Computed values

According to LDA, a Nb substitutional on W in 2H-WS$_{2}$ (1 out of 8) (remark: doubtful: it includes the strain energy of another functional's geometry) has a substitution energy of -0.7 eV. At the HSE06@PBE level, the (11-20) surface of CdSnMoO6 in P312 (10.7 Å film) shows a theoretical minimum direct energy gap of 3.775 eV. At the r2SCAN level, a (110) slab of stishovite (SiO$_{2}$) in No. 136 (14.8 Å thick layer) shows an electron affinity of 3.5 eV. In the lab, SiO2 (phase not stated) shows an electron affinity of 0.9 eV. At the PBEsol level, the (11-20) surface of layered lithium cobalt dioxide (thickness t = 8.5 Å) shows a theoretical band-gap energy of 0.0 eV. At the r²SCAN+D3(BJ) level, a sheet of As2S3 in P-1 (1 layer) shows an E$_{vac}$ − E$_{VBM}$ of 5.9 eV. At the PET-OMat-S (machine-learned potential) level, GeSiCSn in No. 156 shows an atomic volume of 19 Å3/atom. At the PBE+D3(BJ) level, an As substitutional on Se (site 1 of 3) in ordered MoSe$_{1.5}$Te$_{0.5}$ in No. 156 (-3% biaxial strain in the (0001) plane, 1/12 doping) shows a theoretical widest band gap in the vicinity of the Fermi level of 0.516 eV and a theoretical HOMO-LUMO gap of 0.000 eV. Experiment gives MoSe1.5Te0.5 (alloy, P63/mmc) an optical gap of 1.42 eV (1 layer, photoluminescence peak). At the LDA level, a neutral P vacancy (site 2 of 4) in GaAl3P4 in P1 (32-atom cell) (remark: doubtful: the moment doesn't fit the electron count, so bands are partly filled on this k-mesh) shows a total spin magnetic moment of the cell of 0.676 μB and a max. atomic spin moment m$_{s}$ of 0.070 μB. At the PBE level, a (0001) film of Ti (about 9 Å thick, with Nb for the outermost Ti) shows a DOS within ~0.2 eV of E$_{F}$ of 1.766 states/eV per atom. At the PBEsol level, CdZrN$_{2}$ in No. 166 shows a unit cell dimension a of 3.307 Å and a c of 16.06 Å. According to PBEsol, neutral H in an interstitial position in NiAs-type SnCu in No. 194 (32-site supercell) has a DOS within ~0.4 eV of E$_{F}$ of 0.308 states/eV per atom. At the HSE06@PBE level, the KSbS$_{2}$(001) surface in No. 15 (5.9 Å thick layer) shows a theoretical minimum direct energy gap of 2.214 eV. In experiments on bulk KSbS2 (C2/c), the band gap is 1.67 eV (polycrystal, 300 K, database entry flagged as not calculated). According to rev-vdW-DF2, an atomically thin sheet of PbSe in No. 63 (3 layers thick) has an E$_{vac}$ − E$_{VBM}$ of 4.6 eV. At the LDA level, Ga3PAsSb in Imm2 shows a theoretical minimum direct energy gap of 0.298 eV. According to vdW-DF-C09, a vanadium substitutional on Ta in ZrTiTaN$_{3}$ in No. 156 (1 out of 4) (remark: doubtful: it includes the strain energy of another functional's geometry) has a substitution energy of -0.1 eV. At the SevenNet-0 (machine-learned potential) level, half-Heusler ScPdSb shows an atomic volume of 22 Å3/atom.